Calculated properties

Crystal, Space group, Case, Functional, Average volume per atom [Å^3/atom], experimental value
fluorite cadmium difluoride, Fm-3m, -1.6% equibiaxial strain in (001), PBEsol, 13, unstrained CdF2 (Fm-3m): volume 13.03 Å³/atom (diffraction)
trigonal Pd2Cd3, P-3m1, -, rev-vdW-DF2, 20, -
zinc-blende ZnSe, F-43m, -, LDA, 22, volume 22.76 Å³/atom (diffraction)
Sm-type elemental lithium, -, -, MEAM (force field), 21, "volume 21.06 Å³/atom (20 K, diffraction)"
rhombohedral GaAlAs2, R-3m, -, r2SCAN, 19, -
antifluorite dipotassium monosulfide, -, +2% [111] uniaxial strain, PET-OMat-S (machine-learned potential), 35, unstrained K2S (Fm-3m): volume 33.65 Å³/atom (diffraction)
PbSiGe2, P-4m2, -, LDA, 25, -
tetragonal MgZn2O3, I-4m2, -, PBEsol, 12, -